Within DFT (PBEsol), SrZrPb$_2$O$_7$ [C2, No. 5] is found to have a volume of 13.9 Å³ per atom.
Within r2SCAN+rVV10, Cu$_3$As$_2$O$_8$ [P$\bar{1}$, No. 2] (remark: not the ground state) is found to have a largest spin moment on one atom of 0.726 μB.
ScAl$_2$N$_3$ [I$\bar{4}$m2, No. 119] was studied in GAM, where its shear modulus (Hill average) equals 67.51 GPa, its Young's modulus (Hill average) equals 178.0 GPa, its elastic constant C11 equals 317.9 GPa, its elastic constant C12 equals 40.77 GPa and its elastic constant C13 equals 128.8 GPa.
ZrV2 [I4/mmm] was studied in DFT (r2SCAN), where its lattice constant a equals 3.175 Å, its lattice constant c equals 9.865 Å, its density equals 6.447 g/cm³ and its mean distance to the nearest neighbour equals 2.656 Å. Experiment gives ZrV2 (Fd-3m) a density of 6.4 g/cm³.
Within DFT (PBEsol), Mg$_2$La$_2$Sb$_2$N [I4/mmm, No. 139] is found to have an energy of formation of -1.04 eV per atom.
Within DFT-LDA, LaCeNi$_2$O$_6$ [R32, No. 155] (remark: doubtful: it includes the strain energy of another functional's geometry) is found to have an energy of formation of -2.51 eV per atom.
Within PET-OMAD-S (machine-learned potential), rock-salt thallous chloride [Fm$\bar{3}$m, No. 225] (remark: without LO-TO splitting) is found to have a top optical phonon of 79 cm⁻¹. Experiment gives TlCl (CsCl type, Pm-3m) a zone-centre TO phonon of 63.02 cm⁻¹.
NaLi$_2$GaI$_4$ [I4/mmm, No. 139] was studied in DFT-LDA, where its volume equals 28.5 Å³ per atom.
Ba$_4$CaSe$_5$ [R$\bar{3}$m, No. 166] was studied in DFT (PBEsol), where its volume equals 33.0 Å³ per atom.
bcc tantalum metal ([111] axis strained uniaxially by -1.2%) was studied in hybrid DFT (HSE06), where its volume equals 18.1 Å³ per atom. When unstrained Ta (Im-3m) is measured, the volume is 18.01 Å³/atom (diffraction).
Within r2SCAN+rVV10, rhombohedral graphite (carbon) (at p = 1 GPa) is found to have a lowest optical phonon at the zone centre (negative if imaginary) of 875.7 cm⁻¹.
Ca$_3$MgSc$_2$Ag$_6$ [I4mm, No. 107] was studied in GAM, where its density of states within about 0.4 eV of the Fermi level equals 0.802 states/eV per atom and its energy of mixing from Ca2ScAg3 and Mg2ScAg3 in the P4/mmm structure equals 7.688 meV/atom.
CaZnGa$_4$O$_8$ [F$\bar{4}$3m, No. 216] was studied in GFN1-xTB (tight binding), where its elastic Debye temperature equals 375.5 K.
Within DFT (PBEsol), BeCu2SnSe2S2 [C2] is found to have a volume of 19.5 Å³ per atom.
CrS [P63/mmc] was studied in DFT (PBEsol) (remark: not the ground state), where its net moment equals 1.18 μB per atom.
Within DFT (PBEsol), Ag$_2$ZnGeTe$_4$ [I$\bar{4}$, No. 82] is found to have a lowest optical phonon at the zone centre (negative if imaginary) of 28.56 cm⁻¹, a mean lattice thermal conductivity at 300 K of 2.071 W/(m K), a lattice thermal conductivity across the c axis at 300 K of 2.103 W/(m K) and a mean lattice thermal conductivity at 300 K with a single isotope of each element of 2.084 W/(m K).
Within r2SCAN+SOC, Rb2Ag2SeTe [P-6m2] (-3% biaxial strain in the (10-10) plane) is found to have an energy relative to the unstrained cell of 9.445 meV/atom and a mean in-plane stress, positive in tension of -1.641 GPa.
YSc$_2$InN$_4$ [P4/mmm, No. 123] (+2% (001) biaxial strain) was studied in DFT (r2SCAN), where its lowest optical phonon at the zone centre (negative if imaginary) equals -94.29 cm⁻¹.
CuAu-ordered InGaP2 [P-4m2] was studied in MS2 (remark: doubtful: it includes the strain energy of another functional's geometry), where its energy of formation equals -0.30 eV per atom.
Fe$_5$SiAs [P4/mmm, No. 123] was studied in DFT (PBEsol), where its calculated band gap equals 0.00 eV.
wurtzite ZnTe [P63mc] (+4.5% uniaxial strain along [0001]) was studied in DFT (r2SCAN), where its energy relative to the unstrained cell equals 15.02 meV/atom and its uniaxial stress, positive in tension equals 3.783 GPa.
Within DFT (PBEsol), CdAsO$_2$Cl [P2$_1$/m, No. 11] is found to have a transverse speed of sound in a polycrystal of 2.058 km/s and an elastic Debye temperature of 269.2 K.
Within DFT (r2SCAN), YSH [P-6m2] is found to have a volume of 15.2 Å³ per atom.
Within DD-RSH-CAM, Sr2YAgTe4 [P2/m] is found to have a calculated band gap of 1.43 eV.
Within DFT (PBEsol), CdPt$_3$O$_6$ [Cmmm, No. 65] is found to have a bulk modulus of 219 GPa.
B20 rhodium silicide was studied in PET-OMAD-S (machine-learned potential), where its longitudinal speed of sound in a polycrystal equals 6.287 km/s, its transverse speed of sound in a polycrystal equals 3.103 km/s and its elastic Debye temperature equals 444.3 K.
ScCo2In [Fm-3m] was studied in DFT (PBEsol), where its volume equals 14.3 Å³ per atom.
SnPbTi2O6 [I4mm] was studied in vdW-DF2, where its bulk modulus equals 64 GPa.
Within PET-OMat-S+D3(BJ) (machine-learned potential), Al$_3$PAs$_2$ [I$\bar{4}$m2, No. 119] (-0.8% (110) biaxial strain) is found to have an energy relative to the unstrained cell of 1.028 meV/atom and a mean in-plane stress, positive in tension of -0.936 GPa.
TiSiC2 [P63mc] (at 10 GPa) was studied in DFT (PBEsol) (remark: without LO-TO splitting), where its top optical phonon equals 830 cm⁻¹.
TiNiCu [I4mm, No. 107] was studied in hybrid DFT (HSE06), where its energy of formation equals -0.29 eV per atom.
Within GFN1-xTB (tight binding), In$_4$AlP$_4$Bi [Imm2, No. 44] is found to have a volume of 27.7 Å³ per atom.